1. ordered Ta1.5Nb0.5WAg (#25): MS-B86bl electronic density of states near the Fermi level (within about 0.2 eV) 0.848 states/eV per atom
2. Co2La2CSi2 (#12): DFT (PBEsol) V/N 16.9 Å^3/atom
3. YNiAl4Si2 (R-3m): DFT (r2SCAN) mass per unit volume 3.576 g/cc, ⟨dNN⟩ 2.505 angstrom, cell parameter a 4.047 angstrom, lattice parameter c 30.61 angstrom, ⟨dNN⟩ (Si site, 7-fold coordination) 2.710 angstrom
4. Ti2RuNi2Si5 (P4/mmm): DFT (r2SCAN) mass per unit volume 5.940 g/cc, ⟨dNN⟩ 2.518 angstrom, cell parameter a 2.841 angstrom, lattice parameter c 15.74 angstrom, average Si-site bond length (first coordination sphere) 2.665 angstrom
5. ordered In0.6Al0.4As (#12): hybrid DFT (HSE06) electronic density of states near the Fermi level (within about 0.2 eV) 0.383 states/eV per atom
6. PtCo3 (Pm-3m), -1.6% biaxial strain in the (110) plane: TM electronic density of states near the Fermi level (within about 0.2 eV) 1.066 states/eV per atom, average vF 3.153 10⁵ m/s, spin polarization around the Fermi energy -67.49 %, maximum spin magnetic moment on a single atom 1.786 Bohr magnetons
7. TaMoN (P4/nmm), -2% uniaxial strain along [001]: PET-OMAD-S (machine-learned potential) V/N 12.0 Å^3/atom [lab value: unstrained TaMoN (P4/nmm): volume = 12.34 Å³/atom (diffraction)]
8. PbGaAlZnLa (#99), lattice fixed to that of LaZnAlGaGe: v2-sregTM calculated energy gap 0.00 eV
9. Hf5Mn4Cu (P4/mmm), +1.2% uniaxial strain along [110]: DFT (r2SCAN) electronic density of states near the Fermi level (within about 0.2 eV) 0.861 states/eV per atom, spin polarization around the Fermi energy -45.12 %, maximum spin magnetic moment on a single atom 1.441 Bohr magnetons
10. Ag9Cu3Sn4 (Pm), -4.5% biaxial strain in the (010) plane: DFT (PBEsol) (remark: doubtful) strain energy per atom 36.42 meV atom⁻¹
11. CdSb2 (#98): hybrid DFT (HSE06) calculated energy gap 0.37 eV
12. PbH3BrClF (#62), 4 GPa: r2SCAN+rVV10 V/N 15.5 Å^3/atom
13. CoAl2Sn2 (C2/m): DFT (PBEsol) electronic density of states near the Fermi level (within about 0.2 eV) 0.390 states/eV per atom
14. PNO2F6 (#12), 2 GPa: rev-vdW-DF2 V/N 10.9 Å^3/atom
15. UGeSe (I4/mmm), +1% uniaxial strain along [001]: mBEEF electronic density of states near the Fermi level (within about 0.2 eV) 1.596 states/eV per atom, spin polarization around the Fermi energy 87.13 %, maximum spin magnetic moment on a single atom 2.145 Bohr magnetons [lab value: unstrained UGeSe (UGeTe type, I4/mmm): ordered moment = 0.3 μB (for U)]
16. CoCuAl (I4mm), at 8 GPa: DFT (PBEsol) electronic density of states near the Fermi level (within about 0.2 eV) 0.475 states/eV per atom, average vF 3.877 10⁵ m/s